When YScAlN3 (C2/m) is calculated with DFT-PBEsol (remark: doubtful: the gap is so narrow that the bands may be inverted), the m$_e$* is 0.27 m_e.

We ran HSE12s on CuAl$_5$ (C2/m) and found that its electronic density of states near the Fermi level (within about 0.2 eV) is 0.366 states/eV per atom.

When IrPdIn (C2/m) is calculated with MACE-MPA-0 (machine-learned potential), the lowest zone-center optical phonon frequency (negative if imaginary) is 55.75 1/cm.

We ran DFT-r2SCAN on Pt$_2$CuAl (Cmmm) and found that its electronic density of states near the Fermi level (within about 0.2 eV) is 0.278 states/eV per atom, its average electron speed at the Fermi level is 8.056 10⁵ m/s, its isotropically averaged Drude plasma energy is 6.122 eV, its ρ$_{0λ}$ averaged over transport directions is 11.11 10⁻¹⁶ Ω m² and its structural energy difference relative to the I4/mmm form is 50.54 meV atom⁻¹.

When InB$_5$P$_3$Sb$_3$ (P3m1) is calculated with MACE-MPA-0 (machine-learned potential), the bulk modulus is 60 GPa.

We ran PET-OMat-S (machine-learned potential) on Ca$_3$Cd$_2$As$_4$ (C2/m) and found that its volume is 24.7 A^3/atom.

When In$_4$AsPBi$_2$ (I$\bar{4}$) (+1.5% biaxial strain in the (001) plane) is calculated with DFT-r2SCAN, the lattice parameter a is 6.487 Å, the lattice parameter c is 12.42 Å, the ρ$_{calc}$ is 6.246 g/cm3, the average nearest-neighbor distance is 2.688 Å, the shortest center-to-vertex distance in the P coordination polyhedron is 2.599 Å and the maximum distance from P to its first-shell neighbors is 2.599 Å.

When HfSn$_2$ (I4/mmm) is calculated with PET-OMAD-S (machine-learned potential), the volume is 22.0 A^3/atom.

We ran SevenNet-l3i5 (machine-learned potential) on Sc$_3$InN$_4$ (I4/mmm) (at 6 GPa) and found that its volume is 11.6 A^3/atom.

When Au3B2 (R-3c) (on the lattice of Pt3B2) is calculated with vdW-DF-C09, the electronic density of states near the Fermi level (within about 0.2 eV) is 0.340 states/eV per atom.

When anti-CdI2-type Ta$_2$C (+1.6% biaxial strain in the (11-20) plane) is calculated with MACE-MPA-0 (machine-learned potential), the volume is 14.1 A^3/atom. Experimentally, unstrained Ta2C (P-3m1) has a volume of 13.77 Å³/atom (293 K, diffraction).

We ran DFT-HSE06 on Cd$_3$Zn$_3$SeTe$_5$ (P3m1) (at 1 GPa) and found that its lattice parameter a is 4.394 Å, its lattice parameter c is 21.85 Å, its ρ$_{calc}$ is 5.682 g/cm3, its average nearest-neighbor distance is 2.668 Å, its shortest center-to-vertex distance in the Se coordination polyhedron is 2.463 Å and its maximum distance from Se to its first-shell neighbors is 2.619 Å.

When Pd5In (R32) is calculated with DFT-HSE06, the calculated E$_g$ is 0.00 eV.

When AlB$_4$N$_5$ (I$\bar{4}$) is calculated with DFT-PBEsol (remark: without LO-TO splitting), the ω$_{max}$(Γ) is 1034 1/cm.

We ran PET-OMat-S (machine-learned potential) on MgZrRuAu (P4mm) and found that its volume is 17.8 A^3/atom.

When Si$_3$Se$_4$ (C2/m) is calculated with DFT-HSE06, the E$_{form}$ is -0.04 eV atom⁻¹.

We ran DFT-r2SCAN on BaPAs (P21/m) and found that its volume is 27.8 A^3/atom.

We ran DFT-PBEsol on In$_4$BiSb$_3$ (P$\bar{4}$3m) and found that its volume is 35.5 A^3/atom.

We ran vdW-DF2 on Nb5Ge (P2/m) and found that its volume is 18.7 A^3/atom.

We ran DFT-r2SCAN on In$_2$Ga$_2$AlAs$_2$Sb$_3$ (Cm) and found that its volume is 28.6 A^3/atom.

We ran mBEEF on W$_3$Cu$_2$ (I4/mmm) and found that its E$_{form}$ is 0.34 eV atom⁻¹.

We ran DFT-r2SCAN on Y6C2NO3 (C2/m) and found that its electronic density of states near the Fermi level (within about 0.4 eV) is 0.135 states/eV per atom.

When Mg$_3$HgS$_4$ (P$\bar{4}$3m) (at 3 GPa) is calculated with evGW@r²SCAN, the calculated E$_g$ is 4.01 eV.

We ran GW (G0W0 from HSE06) on PbMg$_3$Se$_2$Te$_2$ (Amm2) and found that its calculated E$_g$ is 2.87 eV.